Computed values

[DFT-r2SCAN] PbHgF4 [R-3m]: shear elastic modulus = 18 GPa, Young's modulus = 52 GPa
[PBEsol+DMFT at 600 K] CrThO4 [I41/amd], double counting: following, kelvin: 600: relative spectral weight of the magnetic ions at the poorer edge of that gap = 68 %
[DFT-r2SCAN] CaBeGe [P4/nmm]: magnetic moment per atom = 0.00 μB per atom
[DFT-PBE] NbRh [P4/mmm]: E_f = -0.42 eV per atom
[r2SCAN+rVV10] LiClO4 [Pmn21]: magnetic moment per atom = 0.00 μB per atom
[r2SCAN+U] Cs3NiF5 [P4/mmm]: ρ = 4.99 g/cm3, formation energy with respect to competing phases = 5 meV/atom
[DFT-r2SCAN] LaMnNi3Pd [P63/mmc]: E_f = -0.29 eV per atom
[DFT-r2SCAN] FeCoP2 [P21/c]: ρ = 6.57 g/cm3, formation energy with respect to competing phases = 9 meV/atom, cohesive energy = 4.51 eV per atom, density of states at the Fermi level = 0.24 per eV per atom
[DFT-r2SCAN] ZrNb2NiB4 [Pmmm]: ρ = 7.22 g/cm3, cohesive energy = 6.77 eV per atom, density of states at the Fermi level = 0.394 per eV per atom
[r2SCAN+rVV10] Pb2SeF2 [P-3m1]: magnetic moment per atom = 0.00 μB per atom
[r2SCAN+rVV10] Cs2Cd3Te4 [Ibam]: atomic volume = 38.1 Å3/atom; vs measured: volume = 37.08 Å³/atom (diffraction)
[r2SCAN+rVV10] BiSc3O4Cl4 [Cmm2]: ρ = 3.89 g/cm3, formation energy with respect to competing phases = 99 meV/atom, cohesive energy = 5.44 eV per atom
[DFT-r2SCAN] LaNiH7 [P63/mmc]: atomic volume = 7.2 Å3/atom
[the Hubbard-I limit (on PBEsol, with multiplets scaled to measurement)] Sm5MgBi3 [P63/mcm]: f-ion valence in the Hubbard-I approximation = 3, energy to transfer an electron from the valence band to the f shell (Hubbard-I) = 0.5 eV
[DFT-r2SCAN] ordered Cs0.2Rb0.4K0.4Br [C2/m]: calculated band gap = 4.56 eV
[DFT-r2SCAN] Ba2SrNb2O8 [R-3m]: atomic volume = 17.0 Å3/atom